DFT results

Task: estimate the MACE-MPA-0 (machine-learned potential) result for cubic MnFe3 in Pm-3m.
Answer: v_L (polycrystal) 5.240 km/s, transverse elastic wave velocity in the polycrystal 3.377 km/s and elastic-constant Debye temperature T_D 496.6 K

Task: estimate the MACE-MPA-0 (machine-learned potential) result for cubic InMo4S8 in F-43m.
Answer: v_L (polycrystal) 5.500 km/s, transverse elastic wave velocity in the polycrystal 2.941 km/s and elastic-constant Debye temperature T_D 366.7 K

Q: What does MACE-MPA-0 (machine-learned potential) give for cubic MgLa3 in Pm-3m?
A: The v_L (polycrystal) is 2.858 km/s, the transverse elastic wave velocity in the polycrystal is 1.681 km/s and the elastic-constant Debye temperature T_D is 171.2 K.

Q: What does EAM (force field) give for cubic Fe in Fm-3m?
A: The v_L (polycrystal) is 2.999 km/s, the transverse elastic wave velocity in the polycrystal is 1.277 km/s and the elastic-constant Debye temperature T_D is 186.5 K.
In the lab, Fe (Im-3m) shows a longitudinal speed of sound of 5960 m/s (298 K, Armco iron), a transverse speed of sound of 3230 m/s (from measured elastic properties) and a Debye temperature of 467 K (bulk Fe, approximate value).

Task: estimate the CHGNet 0.3.0 (machine-learned potential) result for face-centered cubic Ru.
Answer: v_L (polycrystal) 5.337 km/s, transverse elastic wave velocity in the polycrystal 1.910 km/s and elastic-constant Debye temperature T_D 268.3 K
In the lab, Ru (A3, P63/mmc) shows a Debye temperature of 580 K. In the lab, Ru (hcp, P63/mmc) shows a longitudinal speed of sound of 6530 m/s (293 K) and a transverse speed of sound of 3740 m/s, or 3.74 km/s.

Q: What does PET-OMAD-S (machine-learned potential) give for rock salt ScAs in Fm-3m?
A: The v_L (polycrystal) is 5.598 km/s, the transverse elastic wave velocity in the polycrystal is 3.196 km/s and the elastic-constant Debye temperature T_D is 390.7 K.

Task: estimate the PET-OMat-S (machine-learned potential) result for cubic perovskite MgCsF3.
Answer: v_L (polycrystal) 4.936 km/s, transverse elastic wave velocity in the polycrystal 2.817 km/s and elastic-constant Debye temperature T_D 374.6 K

Task: estimate the DFT-LDA result for rock salt YN in Fm-3m.
Answer: v_L (polycrystal) 7.678 km/s, transverse elastic wave velocity in the polycrystal 4.708 km/s and elastic-constant Debye temperature T_D 642.5 K

Task: estimate the SevenNet-l3i5 (machine-learned potential) result for L12 Ni3Pt in Pm-3m.
Answer: v_L (polycrystal) 4.981 km/s, transverse elastic wave velocity in the polycrystal 2.458 km/s and elastic-constant Debye temperature T_D 357.4 K

Q: What does MACE-MPA-0 (machine-learned potential) give for cubic Ir3Hf in Pm-3m?
A: The v_L (polycrystal) is 4.868 km/s, the transverse elastic wave velocity in the polycrystal is 2.761 km/s and the elastic-constant Debye temperature T_D is 365.2 K.

Q: What does MACE-MPA-0 (machine-learned potential) give for cubic Pt2Th in Fd-3m (on the lattice of ThIr2)?
A: The v_L (polycrystal) is 4.057 km/s, the transverse elastic wave velocity in the polycrystal is 1.789 km/s and the elastic-constant Debye temperature T_D is 225.0 K.

Q: What does CHGNet 0.3.0 (machine-learned potential) give for rock-salt HfN in Fm-3m (at 10 GPa)?
A: The v_L (polycrystal) is 4.769 km/s, the transverse elastic wave velocity in the polycrystal is 1.874 km/s and the elastic-constant Debye temperature T_D is 282.8 K.
In the lab, HfN (NaCl type, Fm-3m) at ambient pressure shows a Debye temperature of 291 K (298 K, diffraction, X-ray Debye-Waller factors).

Task: estimate the MACE-MPA-0 (machine-learned potential) result for Ca2RuH6 in Fm-3m.
Answer: v_L (polycrystal) 5.709 km/s, transverse elastic wave velocity in the polycrystal 3.488 km/s and elastic-constant Debye temperature T_D 523.0 K

Task: estimate the MACE-MPA-0 (machine-learned potential) result for antiperovskite InSc3N in Pm-3m.
Answer: v_L (polycrystal) 6.502 km/s, transverse elastic wave velocity in the polycrystal 4.031 km/s and elastic-constant Debye temperature T_D 505.6 K

Q: What does EAM (force field) give for B2 CoAl in Pm-3m?
A: The v_L (polycrystal) is 5.612 km/s, the transverse elastic wave velocity in the polycrystal is 2.357 km/s and the elastic-constant Debye temperature T_D is 336.8 K.
In experiments on it, the Debye temperature is 630 K (calorimetric, adiabatic low-temperature calorimetry).

Q: What does MACE-MPA-0 (machine-learned potential) give for cubic AlTi3Co4 in Im-3m?
A: The v_L (polycrystal) is 6.087 km/s, the transverse elastic wave velocity in the polycrystal is 3.027 km/s and the elastic-constant Debye temperature T_D is 433.3 K.